formula & space group & case & method & result & experiment \\
\hline
Fe$_6$Pt$_2$PdNi & P4mm & gallium-for-platinum substitution (Ga$_\text{Pt}$) (site 2 of 2), x_Ga = 25% & r2SCAN & DOS near E$_F$ (about ±0.4 eV) 0.679 states/eV per atom; spin polarisation near the Fermi level -59.70 %; total magnetic moment per cell 38.47 μB; highest spin moment of any atom 3.178 μB & - \\
Au6Cu7 & R-3m & Ag substituting for Au (16-fold site), 1 in 24 & r2SCAN & DOS near E$_F$ (about ±0.4 eV) 0.294 states/eV per atom & - \\
ZrNb$_2$N & P4/nmm & (100) surface, slab thickness = 6.6 Å & LDA & WF 3.76 eV & - \\
SrSeO$_4$ & I4$_1$/a & - & PBEsol & V/N 13.8 Å3/atom & SrSeO4 (P21/c): volume 14.52 Å³/atom (diffraction) \\